Calculated properties

We ran r2SCAN+D4 on BiThO2(IO4) (space group Pc, No. 7) (remark: without LO-TO splitting) and found that its ω_max(Γ) is 723 cm⁻¹.

We ran isotropic Eliashberg theory in PBEsol on Hf2Ta5In (space group P4/mmm, No. 123) and found that its T_c (isotropic Migdal–Eliashberg) is 6.4 K.

We ran a fit to the RPA's screening (on r2SCAN's bands) on HgAlS2 (space group Pbam) and found that its reciprocal screening length is 1.22 Å⁻¹.

When HfTi2N (space group Cmmm, No. 65) is calculated with PBEsol, at 300 K with vibrations, the mean atomic volume at room temperature from the PBEsol functional with lattice vibrations is 14.58 Å3/atom.

We ran r2SCAN on ordered CuBr0.5Cl0.5 (space group R-3m, No. 166) and found that its enthalpy of formation is -0.29 eV/atom.

When Cs3P7 (space group P4_1, No. 76) is calculated with HSE06, the theoretical lowest direct bandgap is 3.14 eV.

We ran r2SCAN, on the structure from r2SCAN+rVV10 on BaSrNH (space group R3m) and found that its ε_∞ (r2SCAN) is 5.71.

We ran r2SCAN+rVV10 on KSbTe (space group P4/nmm, No. 129) and found that its cell volume per atom is 37.0 Å3/atom.

We ran r2SCAN on ThRhP (space group P63/mmc) and found that its net spin moment is 0.00 μB per atom.

When Cs2KBiBr6 (space group P21/c) is calculated with r2SCAN+rVV10, the theoretical energy band gap is 3.86 eV.

When CuP2 (space group P2_1/c, No. 14) is calculated with r2SCAN, the cell volume per atom is 16.0 Å3/atom. Measurements on it find a volume of 16.14 Å³/atom (diffraction).

When TlAcF6 (space group R-3, No. 148) (temperature: 300) is calculated with PET-OMat, anharmonic (SCPH), static frequency at 300 K (on a structure that the potential relaxed and DFT didn't), the lowest static optical phonon frequency at Γ (SCPH, ML potential, 300 K) is 65 cm⁻¹.

When CuInCl2 (space group I-4m2) is calculated with r2SCAN, of the electrons alone, at long wavelengths, the refractive index is 2.441 and the birefringence δ is 0.078.

When TlPt3O4 (space group Fm-3m, No. 225) is calculated with r2SCAN, the electronic dielectric constant is 10.32, the frequency of the lowest-lying optical mode is 30 cm⁻¹ and the frequency of the highest optical mode at the Γ point (LO–TO splitting included) is 648 cm⁻¹.

When LiLu2CuTe4 (space group P-1, No. 2) is calculated with r2SCAN+rVV10, the crystallographic density D_x is 7.01 g cm⁻³ and the cohesive energy is 4.28 eV/atom.

We ran r2SCAN on weberite-type Sm3TaO7 (space group C222_1, No. 20) and found that its cell volume per atom is 14.1 Å3/atom.

When NaTmTl2 (space group P4/mmm, No. 123) is calculated with r2SCAN, the cell volume per atom is 25.6 Å3/atom.

We ran r2SCAN on MgTiF6 (space group Fm-3m, No. 225) and found that its crystallographic density D_x is 2.72 g cm⁻³, its E_compound − E_competing phases is -60 meV/atom and its cohesive energy is 5.22 eV/atom.

When LiPbF3 (space group R3m, No. 160) is calculated with r2SCAN, the cell volume per atom is 12.2 Å3/atom.

When Ga2S3 (space group Imm2) is calculated with PBEsol (remark: without LO-TO splitting), the ω_max(Γ) is 394 cm⁻¹. In experiments on Ga2S3 (Cc), the highest zone-centre phonon is 407 cm⁻¹ (powder, Raman scattering).

We ran r2SCAN on GaSeCl (space group Pnnm, No. 58) and found that its CBM effective mass is 0.32 m0.

When ReO2I2 (space group I4/mmm) is calculated with anisotropic Eliashberg theory in PBEsol, the superconducting transition temperature from anisotropic Eliashberg theory is 4.6 K.

When YNb3O6 (space group P-62m, No. 189) is calculated with PBE, the net spin moment is 0.00 μB per atom.

We ran r2SCAN+rVV10 on LaThN2Br (space group I4mm, No. 107) and found that its crystallographic density D_x is 7.12 g cm⁻³ and its cohesive energy is 6.34 eV/atom.

We ran PBEsol on BaPd3Zn2 (space group P6/mmm) and found that its cell volume per atom is 18.4 Å3/atom.

When Cs2O (space group P-31m, No. 162) is calculated with r2SCAN+rVV10, the crystallographic density D_x is 4.88 g cm⁻³, the E_compound − E_competing phases is 87 meV/atom and the cohesive energy is 2.58 eV/atom. In experiments on Cs2O (R-3m), the density is 4.65 g/cm³ and the cohesive energy is 723 kJ/mol (atomization energy of the solid, per formula unit).

We ran Boltzmann equation in PET-MAD, on a structure that the potential relaxed and DFT didn't on Cs2SiO2Te (space group Cmc2_1, No. 36) (temperature: 300) and found that its direction-averaged lattice thermal conductivity at room temperature from the phonon BTE with a machine-learning interatomic potential is 0.58 W/m·K, its lattice thermal conductivity along the most conductive direction at room temperature from the Boltzmann transport equation with a machine-learned potential is 0.87 W/m·K, its min. principal κ_L (300 K, BTE, MLIP) is 0.39 W/m·K, its κ_L,max/κ_L,min at room temperature (MLIP, BTE) is 2.23, its mean phonon thermal conductivity κ_ph at room temperature for isotopically pure material (Boltzmann transport, machine-learned force field) is 0.58 W/m·K and its phonon ⟨Γ/ω⟩ at room temperature (MLIP, BTE) is 6.2 %.

When CsPb2Nb3O10 (space group Pmc2_1, No. 26) is calculated with r2SCAN, the crystallographic density D_x is 6.72 g cm⁻³, the E_compound − E_competing phases is 0 meV/atom and the cohesive energy is 5.87 eV/atom.

We ran r2SCAN on sulvanite Cu3VS4 and found that its crystallographic density D_x is 3.95 g cm⁻³, its E_compound − E_competing phases is -124 meV/atom and its cohesive energy is 4.24 eV/atom. Measurements on Cu3VS4 (P-43m) find a density of 3.92 g/cm³ (sulvanite, calculated from unit cell, X-ray).

When Ta4CoGe (space group I422, No. 97) is calculated with r2SCAN, the crystallographic density D_x is 14.70 g cm⁻³, the E_compound − E_competing phases is 31 meV/atom, the cohesive energy is 7.04 eV/atom and the electronic DOS g(E_F) is 0.76 per eV per atom.

When Te2O3F2 (space group P-1) is calculated with r2SCAN+D4 (remark: without LO-TO splitting), the ω_max(Γ) is 736 cm⁻¹.

When Li2CdSe2 (space group R3m, No. 160) is calculated with r2SCAN, the cell volume per atom is 22.8 Å3/atom.